First-principles data

1. MgCd₂ZnS₂O₂ (Amm2, orthorhombic): HSE06 hybrid DFT calculated width of the largest electronic gap close to EF 2.282 eV, calculated E_gap (HOMO-LUMO) 2.282 eV
2. CrO₃ (Ama2, orthorhombic), neutral O vacancy (site 3 of 3), 32-atom cell: r2SCAN meta-GGA calculated width of the largest electronic gap close to EF 0.871 eV, calculated E_gap (HOMO-LUMO) 0.101 eV [measured: undoped CrO3 (Ama2): optical gap 2.0 eV (crystalline)]
3. BiSb3Se6 (Cm), neutral Bi-on-Sb antisite (site 3 of 3), 30-atom cell: r2SCAN+D3(BJ) calculated width of the largest electronic gap close to EF 0.269 eV, calculated E_gap (HOMO-LUMO) 0.269 eV
4. In₂GaAlAs₄ (Pmm2, orthorhombic), substitutional Cd impurity at the Ga site, 1 in 4: TPSS calculated width of the largest electronic gap close to EF 0.636 eV, calculated E_gap (HOMO-LUMO) 0.000 eV
5. tetragonal CsAuBr₃ perovskite, substitutional Cl impurity at the Br site (5-fold site), 1 in 18: r2SCAN meta-GGA calculated width of the largest electronic gap close to EF 1.280 eV, calculated E_gap (HOMO-LUMO) 0.702 eV [measured: undoped CsAuBr3 (I4/mmm): band gap 1.6 eV]
6. CaF2 (Fm-3m), S substituting for F, 1 in 32: r2SCAN0+D4 calculated width of the largest electronic gap close to EF 6.167 eV, calculated E_gap (HOMO-LUMO) 0.000 eV, cell spin magnetic moment 1 Bohr magnetons, maximum site-projected spin moment 0.653 Bohr magnetons [measured: undoped CaF2 (Fm-3m): band gap 12.1 eV (bulk)]
7. Ba₂LaNbO₆ (C2/m, monoclinic), neutral Nb-on-La antisite defect, 40-atom cell: r2SCAN meta-GGA (remark: doubtful: the moment doesn't fit the electron count, so bands are partly filled on this k-mesh) calculated width of the largest electronic gap close to EF 2.603 eV, calculated E_gap (HOMO-LUMO) 0.000 eV
8. InGa3Al2N6 (P3m1), neutral H interstitial, 36-atom cell: DFT (PBE) calculated width of the largest electronic gap close to EF 0.931 eV, calculated E_gap (HOMO-LUMO) 0.000 eV
9. GaAs, substitutional Si impurity at the As site, 1 in 16: DFT (PBE) calculated width of the largest electronic gap close to EF 0.237 eV, calculated E_gap (HOMO-LUMO) 0.000 eV [measured: undoped GaAs (zincblende, F-43m): band gap 1.42 eV (297 K, earlier measurement quoted from literature)]
10. Mg3P2 (Ia-3), As substituting for P (site 1 of 2), 1 in 16: DFT-LDA calculated width of the largest electronic gap close to EF 1.459 eV, calculated E_gap (HOMO-LUMO) 1.459 eV [measured: undoped Mg3P2 (Ia-3): band gap 1.6 eV (approximate value)]
11. Al₃InGa₂N₆ (P1, triclinic), substitutional Mn impurity at the Al site (site 2 of 3), 1 in 9: DFT (PBE) calculated width of the largest electronic gap close to EF 0.716 eV, calculated E_gap (HOMO-LUMO) 0.139 eV
12. GaScN₂ (P4̄m2, tetragonal): HSEsol calculated width of the largest electronic gap close to EF 2.937 eV, calculated E_gap (HOMO-LUMO) 2.937 eV
13. Mg₃Zn₂O₅ (R3̄m, rhombohedral), neutral Mg-on-Zn antisite defect, 40-atom cell: DFT (PBEsol) calculated width of the largest electronic gap close to EF 2.554 eV, calculated E_gap (HOMO-LUMO) 2.554 eV
14. ZnO (F4̄3m, cubic), substitutional N impurity at the O site, 6.25% N: r2SCAN meta-GGA calculated width of the largest electronic gap close to EF 0.877 eV, calculated E_gap (HOMO-LUMO) 0.000 eV [measured: undoped ZnO (zinc blende, F-43m): band gap 3.27 eV]
15. WMoS₄, free-standing 2D crystal, under +2% of biaxial strain in its plane: DFT (PBE) calculated width of the largest electronic gap close to EF 1.268 eV, calculated E_gap (HOMO-LUMO) 1.268 eV
16. WMo3S6Se2 (Cm): HSE06@PBE calculated width of the largest electronic gap close to EF 1.354 eV, calculated E_gap (HOMO-LUMO) 1.354 eV